{"formula": "Ga2YN3", "sg": "Immm", "xc": "DFT (PBE)", "theoretical direct gap E_g,dir [eV]": 0.792}
{"formula": "alpha-HGaO2", "xc": "HSE06@PBE", "theoretical direct gap E_g,dir [eV]": 5.381, "expt.": "HGaO2 (α, orthorhombic, Pnma): optical gap = 5.27 eV (direct allowed, sol-gel film on quartz annealed at 300 C, UV-VIS absorption)"}
{"formula": "ZrO2", "sg": "Pbcn", "xc": "DFT (PBE)", "theoretical direct gap E_g,dir [eV]": 4.387, "expt.": "ZrO2 (monoclinic, P21/c): smallest direct gap = 5.3 eV (electron energy loss spectroscopy)"}
{"formula": "Cd2SeTe", "sg": "R3m", "case": "-2.4% biaxial strain in the (0001) plane", "xc": "GLLB-SC", "theoretical direct gap E_g,dir [eV]": 0.597}
{"formula": "Sn2ZrS6", "case": "free-standing 2D crystal, constrained to the Sn2GeS6 lattice", "xc": "DFT (PBEsol)", "theoretical direct gap E_g,dir [eV]": 1.211}
{"formula": "ordered GaTe0.125Se0.875", "sg": "P3m1", "case": "uniaxial [11-20] strain of +1.5%", "xc": "HSE06@PBE", "theoretical direct gap E_g,dir [eV]": 1.092}
{"formula": "MgBr2", "case": "sheet", "xc": "HSE06@PBE", "theoretical direct gap E_g,dir [eV]": 6.066}
{"formula": "Ba2ZrPbO6", "sg": "P4/mmm", "xc": "r2SCAN+rVV10", "theoretical direct gap E_g,dir [eV]": 1.892}
{"formula": "ordered In0.25Al0.75As", "sg": "R3m", "xc": "r2SCAN+D4", "theoretical direct gap E_g,dir [eV]": 1.298}
{"formula": "In2Al3BN6", "sg": "P3m1", "xc": "HSE06 hybrid DFT", "theoretical direct gap E_g,dir [eV]": 1.098}
{"formula": "ordered Ge0.5Si0.5C", "sg": "P3m1", "case": "under biaxial strain of +2% in the (0001) plane", "xc": "HSE06 hybrid DFT", "theoretical direct gap E_g,dir [eV]": 4.131}
{"formula": "ordered KCl0.5Br0.5", "sg": "R-3m", "case": "(0001)-plane biaxial strain: +1%, cell clamped out of plane", "xc": "AM05", "theoretical direct gap E_g,dir [eV]": 4.608}